Simulation summary

crystal	space group	system	experiment	functional	remark	result
ordered TiSi0.5Sn0.5 (100) surface	#31	5.7 Å thick	-	PBE	-	work function 4.16 eV
calcium metavanadate (CaV2O6)	#12	(010) surface plane, 3.7 Å thick	-	PBE	-	electron affinity 4.69 eV
magnesium zinc selenide MgZn5Se6	#25	neutral zinc monovacancy (site 1 of 3), 24-atom simulation cell	-	revPBE+D3	doubtful: the moment doesn't fit the electron count, so bands are partly filled on this k-mesh	net spin moment of the cell 1.065 μB; largest spin moment on one atom 0.275 μB
InGa3Se2S2	#156	neutral antisite sulfur on the selenium sublattice (site 1 of 2), supercell size: 32 atoms, reference: pure elements	-	PBE	doubtful: it includes the strain energy of another functional's geometry	formation energy -0.17 eV
HfSiC2	#160	-	-	PET-MAD-S 1.6 (machine-learned potential)	-	shear modulus (Hill average) 62.60 GPa; Young's modulus (Hill average) 165.9 GPa; elastic constant C11 277.7 GPa; elastic constant C12 84.11 GPa; elastic constant C13 92.21 GPa; elastic constant C33 334.8 GPa
PbFCl-type lanthanum oxychloride	-	-	a = 4.119, c = 6.883 Å (298 K), density = 5.41 g/cm³	PBE	-	lattice constant a 4.132 Å; lattice constant c 6.995 Å; density 5.293 g/cm³; mean distance to the nearest neighbour 2.664 Å; shortest distance between two atoms 2.396 Å
C1b MnPtSb (110) surface	-	6.6 Å thick	-	r2SCAN+rVV10	-	largest spin moment on one atom 4.204 μB
demicheleite-(I) (BiSI)	Pnma	-	band gap = 1.51 eV (powder, diffuse reflectance)	HSE06@PBE	-	computed widest gap near the Fermi level 2.599 eV; computed gap between filled and empty levels 2.599 eV
MgCu2-type ZrW2	-	neutral zirconium monovacancy, W-rich limit, 24-atom supercell	-	SCAN	doubtful: it includes the strain energy of another functional's geometry	formation energy 6.13 eV
cesium lead bromide (CsPbBr3)	#140	-	CsPbBr3 (orthorhombic, Pnma): density = 4.87 g/cm³ (300 K)	LDA	-	lattice constant a 7.931 Å; lattice constant c 11.76 Å; density 5.206 g/cm³; mean distance to the nearest neighbour 3.050 Å; shortest distance between two atoms 2.917 Å
cubic perovskite strontium metasilicate	-	neutral silicon monovacancy, 40-atom simulation cell	-	r2SCAN+rVV10	doubtful: the moment doesn't fit the electron count, so bands are partly filled on this k-mesh	net spin moment of the cell 2.966 μB; largest spin moment on one atom 0.195 μB
Ta2MoCN2 (010) surface	#38	18.2 Å thick	-	PBEsol	-	surface energy 3.62 J/m2
diamond cubic Si	Fd-3m	(110) surface, 3.8 Å film, hydrogen-capped	bulk Si (Fd-3m): smallest direct gap = 3.45 eV (low temperature)	optB88-vdW	-	computed smallest direct gap 2.247 eV
LiBiBa6N2	P-6m2	-	-	r2SCAN	doubtful	density of states within about 0.4 eV of the Fermi level 0.575 states/eV per atom
ThOSe	P4/nmm	neutral H interstitial, 24-atom cell, from the pure elements	-	MACE-MPA-0+D3(BJ) (machine-learned potential)	-	formation energy 0.91 eV
CuYOS	#160	-	-	SevenNet-0 (machine-learned potential)	-	volume 16.8 Å³/atom
lanthanum tritelluride (LaTe3)	#63	-	-	PBE+D3(BJ)	-	density of states within about 0.2 eV of the Fermi level 0.247 states/eV per atom
yttrium orthoaluminate (YAlO3)	#167	(11-20) surface plane, 7.9 Å thick	-	MACE-MPA-0 (machine-learned potential)	-	surface energy 1.17 J/m2
vanadium disulfide (VS2)	#194	neutral fluorine interstitial, S-rich limit, 24-atom supercell	-	LDA	doubtful: it includes the strain energy of another functional's geometry	formation energy -1.88 eV
titanium orthosilicate (TiSiO4)	#187	silicon-site aluminum, sublattice concentration 1/6	-	PBE	doubtful: the moment doesn't fit the electron count, so bands are partly filled on this k-mesh	computed widest gap near the Fermi level 4.007 eV; computed gap between filled and empty levels 0.000 eV
hafnium aluminum nitride Hf3AlN	#63	nitrogen-site chlorine, sublattice concentration 1/6	-	PBEsol	-	lattice constant a 3.327 Å; lattice constant b 11.31 Å; lattice constant c 8.870 Å; mean distance from the doped site to its 6 nearest neighbours 2.421 Å; change in volume per atom 2.290 %
calcium indium aluminum arsenide CaInAl2As	#156	(11-20) surface plane, 8.8 Å thick	-	revPBE	-	work function 3.36 eV
Pt2CuAl6	P-3m1	(10-10) surface, 7.2 Å film	-	PBEsol	-	work function 4.43 eV
Co-Ni-Cu-Pd compound Co2Ni2Cu3Pd	#25	-	-	SevenNet-l3i5 (machine-learned potential)	-	elastic Debye temperature 385.9 K
TaMoN	P4/nmm	C substituting for N, 1 in 8	-	PBE	-	substitution energy 0.86 eV
Cu2CoO3	Pmmn	(100) surface, 3.8 Å film	-	PBE	not the ground state	largest spin moment on one atom 1.845 μB
SnGeSi	#156	neutral antisite tin on the silicon sublattice (next to 4 Sn), 24-atom simulation cell	-	TPSS	-	density of states within about 0.4 eV of the Fermi level 0.060 states/eV per atom
zinc-blende ZnSe	F-43m	(110) surface, 18.3 Å film	bulk ZnSe (F-43m): band gap = 2.7 eV (bulk)	LDA	-	computed band gap 1.28 eV
ordered Hf0.25Ti0.75O2	#21	-	-	PBEsol	-	highest zone-centre vibration of the computed cell 833.4 cm⁻¹; energy of mixing from TiO2 and HfO2 in the I41/amd structure 15.00 meV/atom
barium magnesium silicide BaMgSi	#129	(100) surface plane, 4.6 Å thick	-	r2SCAN	-	surface energy 0.60 J/m2
TiRu2GeO8	Immm	-	-	LDA	doubtful: it includes the strain energy of another functional's geometry	energy of mixing from TiRu3O8 and TiGe3O8 in the Immm structure 77.09 meV/atom
Pd-Au compound Pd2Au3	#12	-	-	rev-vdW-DF2	doubtful	density of states within about 0.2 eV of the Fermi level 0.414 states/eV per atom